How well do first-principles methods describe PNF2 (Cmc21)?

### Volume
| source | value | notes |
|---|---|---|
| optB86b-vdW | 13.77 Å³/atom | calculated |
| rVV10 | 13.66 Å³/atom | calculated |
| r2SCAN+D3(BJ) | 13.42 Å³/atom | calculated |
| PET-MAD-S 1.6+D3(BJ) (machine-learned potential) | 13.14 Å³/atom | calculated |
| DFT (LDA) | 12.65 Å³/atom | calculated |
| HSE06+D3 | 14 Å³/atom | calculated |
| r2SCAN+D4 | 13.47 Å³/atom | calculated |
| PBEsol+D3(BJ) | 12.49 Å³/atom | calculated |
| rev-vdW-DF2 | 14.02 Å³/atom | calculated |
| r2SCAN+rVV10 | 13.21 Å³/atom | calculated |
| expt. | 14.20 Å³/atom | diffraction |